Calculated properties

Q: What does LDA give for Ba2OS (#166)?
A: The atomic volume is 25 Å³/atom.

Task: estimate the r2SCANh result for Cr2ZnO4 (#227) (-2.4% (001) biaxial strain) (remark: not the ground state).
Answer: theoretical band gap 3.4 eV

Q: What does PET-OMAD-S+D3(BJ) (machine-learned potential) give for ordered BiTeCl0.5I0.5 (#156)?
A: The softest optical mode frequency at q = 0 (negative if unstable) is 23.19 cm^-1.

Task: estimate the rev-vdW-DF2 result for TiSi2O6 (#5) (remark: doubtful).
Answer: average electron effective mass 7.86 m_e

Q: What does PBE+D3(BJ) give for Pt2Te3 (#166) (uniaxial [0001] strain of +2.4%)?
A: The atomic volume is 24 Å³/atom.
When unstrained Pt2Te3 (R-3m) is measured, the volume is 23.54 Å³/atom (diffraction).

Q: What does PBE give for TiO2 (#154)?
A: The Voigt–Reuss–Hill shear modulus is 14.35 GPa, the aggregate Young's modulus Y (VRH) is 40.39 GPa, the elastic modulus C11 is 95.21 GPa, the elastic modulus C12 is 55.72 GPa and the elastic modulus C13 is 64.56 GPa.
In experiments on TiO2 (phase not stated), the Young's modulus is 283 GPa (298 K, isotropic average from single-crystal elastic constants). In experiments on TiO2 (tetragonal), the shear modulus is 113 GPa (293 K, polycrystal average from single-crystal data).

Q: What does PET-MAD-S 1.6 (machine-learned potential) give for ScInN2 (C2/m) (+2% biaxial strain in the (001) plane, other dimensions held)?
A: The strain energy is 13.49 meV per atom and the direction-averaged in-plane stress σip (positive for tension) is 8.796 GPa.

Q: What does AM05 give for SiC (Cm)?
A: The DOS near EF (about ±0.2 eV) is 0.172 states/eV per atom.

Task: estimate the PBEsol result for CdAg3 (#194) (uniaxial [0001] strain of +1.5%).
Answer: average lateral strain -0.354 %

Task: estimate the vdW-DF-cx result for Zn2SSe (Pmn21) (+1.6% biaxial strain in the (010) plane).
Answer: strain energy 3.547 meV per atom and direction-averaged in-plane stress σip (positive for tension) 1.716 GPa

Q: What does PBEsol give for NbZr2HfO8 (#115) (+1.5% (110) biaxial strain)?
A: The εzz (z normal to the (110) plane) is -0.740 %.

Task: estimate the PBEsol result for Fe3O4 (#227) (+1.6% equibiaxial strain in (110), other strain components zero) (remark: not the ground state).
Answer: magnetic moment per atom 0.9 μB per atom
Measurements on unstrained Fe3O4 (spinel, Fd-3m) find a saturation moment per atom of 0.6 μB.